Calculated properties

Compound, Symmetry, Method, Remark, Result, experimental value
ilmenite-type CaSnO₃ (0001)/rhombohedral GeSb₂Te₄ (0001) heterojunction, -, r²SCAN+rVV10 with HSE06 band edges, -, VBO (CaSnO₃ − GeSb₂Te₄) -1.93 eV; CBO (CaSnO₃ − GeSb₂Te₄) 2.64 eV, -
I-43d Sc4C3(100) on Fm-3m LiCl(100), -, r²SCAN+rVV10, -, ideal work of separation 0.672 J/m^2; minimum distance across the interface d_min 2.26 Å; interface dipole 0.208 eV, -
In (101) on a Nb₂O₅ (111) substrate, -, r²SCAN+rVV10, -, equilibrium interfacial distance d0 2.11 Å, -
Be2Ge2AsP3, C2, r2SCAN meta-GGA, -, calculated density 3.81 g/cm3; energy relative to competing phases 4 meV atom⁻¹; cohesive energy Ec 3.86 eV/atom, -
baddeleyite-type ScOF, -, r2SCAN meta-GGA, -, mean atomic volume 11.4 Å3/atom, volume = 11.46 Å³/atom (diffraction)
"cubic GaN (100)/trirutile-type MgTa₂O₆ (100) heterojunction, coincidence cell 2", -, r²SCAN+rVV10 with HSE06 band edges, -, VBO (GaN − MgTa₂O₆) 0.789 eV; CBO (GaN − MgTa₂O₆) -0.650 eV, -
cubic Cs₂PtCl₆ (111)/cubic Rb₂PtCl₆ (111) heterojunction, -, r²SCAN+rVV10 with HSE06 band edges, -, VBO (Cs₂PtCl₆ − Rb₂PtCl₆) -0.0553 eV; CBO (Cs₂PtCl₆ − Rb₂PtCl₆) 0.0841 eV, -
ζ-Fe2N-type V₂C (010) deposited on rhombohedral Ga₂O₃ (0001), -, r²SCAN+rVV10, -, minimum distance across the interface d_min 1.87 Å; interface dipole -0.221 eV, -
WSi2N4 on ZrNBr, -, HSE06 with r²SCAN's spin-orbit shift, -, calculated Eg(ZrNBr) 2.58 eV; calculated Eg(WSi₂N₄) 2.73 eV, -
hexagonal CaP (101̄0)/palmierite-type Sr₃V₂O₈ (011̄2) heterojunction, -, r²SCAN+rVV10 with HSE06 band edges, -, VBO (CaP − Sr₃V₂O₈) 4.71 eV; CBO (CaP − Sr₃V₂O₈) 0.504 eV, -
F-43m ZnTe(110) on Imma SiB3(010), -, r²SCAN+rVV10, -, ideal work of separation 1.30 J/m^2; minimum distance across the interface d_min 2.33 Å; interface dipole -0.298 eV, -
Ru(0001) on LaOBr(001) (matlockite structure), -, r²SCAN+rVV10 with HSE06 band edges, -, n-SBH 1.56 eV, -
"tetragonal AgGaSe₂ (110) with a B35 CoSn (101̄0) overlayer, coincidence cell 2", -, r²SCAN+rVV10 with HSE06 band edges, this method failed a lab check: a barrier's change between two metals on one substrate, n-SBH 0.367 eV; p-SBH 1.02 eV, -
"cubic CdS (111)A deposited on rhombohedral RbLaS₂ (0001), coincidence cell 2", -, r²SCAN+rVV10, -, ideal work of separation 0.533 J/m^2; minimum distance across the interface d_min 2.74 Å; interface dipole 3.67 eV, -
tetragonal PtS (110)/cubic ZnGa₂O₄ (111) heterojunction, -, r²SCAN+rVV10 with HSE06 band edges, -, VBO (PtS − ZnGa₂O₄) 1.73 eV; CBO (PtS − ZnGa₂O₄) -1.12 eV, -
hexagonal Cd (0001) deposited on B2 NdZn (111), -, r²SCAN+rVV10, -, ideal work of separation 1.86 J/m^2; minimum distance across the interface d_min 2.94 Å; contact potential difference 1.30 eV, -
monoclinic V₂O₅ (001) deposited on orthorhombic MgTe₂O₅ (010), -, r²SCAN+rVV10, -, ideal work of separation 0.447 J/m^2; minimum distance across the interface d_min 2.05 Å; interface dipole 1.20 eV, -
orthorhombic ZrPtGe (100) deposited on cubic CaO (100), -, r²SCAN+rVV10, this method failed a lab check: work of separation, ideal work of separation 1.60 J/m^2, -
F6 Hf1 Li2, P3̄1m, HSE06 hybrid DFT, -, calculated smallest valence-to-conduction band separation at the same k-point 10.02 eV; bandgap calculated with spin–orbit coupling (SOC) 9.84 eV, -
orthorhombic InGaN₂ (100) [wurtzite (11-20)] deposited on tetragonal CuGaS₂ (101), -, r²SCAN+rVV10, -, ideal work of separation 1.07 J/m^2; minimum distance across the interface d_min 1.84 Å; interface dipole -0.359 eV, -
cubic TaC (100) deposited on tetragonal Zr₂Si (001), -, r²SCAN+rVV10, -, ideal work of separation 3.10 J/m^2; minimum distance across the interface d_min 2.37 Å; contact potential difference -0.419 eV, -
"Fm-3m Au(111) on I-42m Ag2BaGeS4(100), fit 2", -, r²SCAN+rVV10, this method failed a lab check: work of separation, ideal work of separation 0.948 J/m^2, -
"GaAs₁₋ₓSbₓ (x = 0.75)/AlₓGa₁₋ₓSb (x = 0.75) heterojunction, strained to GaSb (001)", -, HSE06 with spin–orbit coupling, -, CBO (Al₀.₇₅Ga₀.₂₅Sb − GaAs₀.₂₅Sb₀.₇₅) 0.736 eV; VBO (GaAs₀.₂₅Sb₀.₇₅ − Al₀.₇₅Ga₀.₂₅Sb) 0.289 eV; calculated Eg(GaAs₀.₂₅Sb₀.₇₅) 0.325 eV; calculated Eg(Al₀.₇₅Ga₀.₂₅Sb) 1.35 eV, -
"InₓGa₁₋ₓAs (x = 0.0625)/Al₀.₂₅Ga₀.₇₅As₀.₇₅Sb₀.₂₅ heterojunction, strained to GaAs (001)", -, HSE06 with spin–orbit coupling, -, CBO (Al₀.₂₅Ga₀.₇₅As₀.₇₅Sb₀.₂₅ − In₀.₀₆₂₅Ga₀.₉₃₇₅As) 0.322 eV; VBO (In₀.₀₆₂₅Ga₀.₉₃₇₅As − Al₀.₂₅Ga₀.₇₅As₀.₇₅Sb₀.₂₅) -0.247 eV; calculated Eg(In₀.₀₆₂₅Ga₀.₉₃₇₅As) 1.19 eV; calculated Eg(Al₀.₂₅Ga₀.₇₅As₀.₇₅Sb₀.₂₅) 1.27 eV, -